{"formula": "Ba2CaLaSb2", "sg": "P-4m2", "xc": "PET-MAD-S 1.6 (machine-learned potential)", "remark": "without LO-TO splitting", "top zone-centre optical mode [cm^-1]": 165}
{"formula": "W2IrPt", "sg": "Cmmm, orthorhombic", "xc": "GGA-PBEsol", "remark": "without LO-TO splitting", "top zone-centre optical mode [cm^-1]": 199}
{"formula": "Sr2CuZnO4", "sg": "P4/mmm, tetragonal", "xc": "r2SCAN meta-GGA", "remark": "without LO-TO splitting", "top zone-centre optical mode [cm^-1]": 765}
{"formula": "Co2AgAl", "sg": "P3m1", "case": "-1% uniaxial strain along [1-100]", "xc": "EAM (force field)", "remark": "without LO-TO splitting", "top zone-centre optical mode [cm^-1]": 294}
{"formula": "CaRuO4F", "sg": "C2/m, monoclinic", "xc": "GGA-PBEsol", "remark": "without LO-TO splitting", "top zone-centre optical mode [cm^-1]": 924}
{"formula": "LaZnSn2", "sg": "P4/nmm", "case": "on the lattice of YZnSn2", "xc": "SevenNet-0 (machine-learned potential)", "remark": "without LO-TO splitting", "top zone-centre optical mode [cm^-1]": 157}
{"formula": "niobium arsenide (NbAs)", "sg": "I41md, tetragonal", "case": "under biaxial strain of +1.2% in the (100) plane", "xc": "GGA-PBEsol", "remark": "without LO-TO splitting", "top zone-centre optical mode [cm^-1]": 267, "lab value": "NbAs (I41md): highest zone-centre phonon 268 cm⁻¹ (at room temperature, by Raman spectroscopy, on a single crystal)"}
{"formula": "Fe3Al", "sg": "Fm-3m", "case": "+3.6% biaxial strain in the (111) plane, other dimensions held", "xc": "HSE06 hybrid DFT", "remark": "without LO-TO splitting", "top zone-centre optical mode [cm^-1]": 316}
{"formula": "Ti2PdAg", "sg": "Fm-3m", "xc": "MACE-MPA-0 (machine-learned potential)", "remark": "without LO-TO splitting", "top zone-centre optical mode [cm^-1]": 191}
{"formula": "Hf2ZrTiSe8", "sg": "C2/m, monoclinic", "xc": "r²SCAN+rVV10", "remark": "without LO-TO splitting", "top zone-centre optical mode [cm^-1]": 258}
{"formula": "Sr6Bi3IBr2", "sg": "C2/m, monoclinic", "case": "under biaxial strain of +1.5% in the (001) plane", "xc": "r2SCAN meta-GGA", "remark": "without LO-TO splitting", "top zone-centre optical mode [cm^-1]": 131}
{"formula": "Mg3HgTe4", "sg": "P-43m", "case": "at 6 GPa", "xc": "GGA-PBEsol", "remark": "without LO-TO splitting", "top zone-centre optical mode [cm^-1]": 309}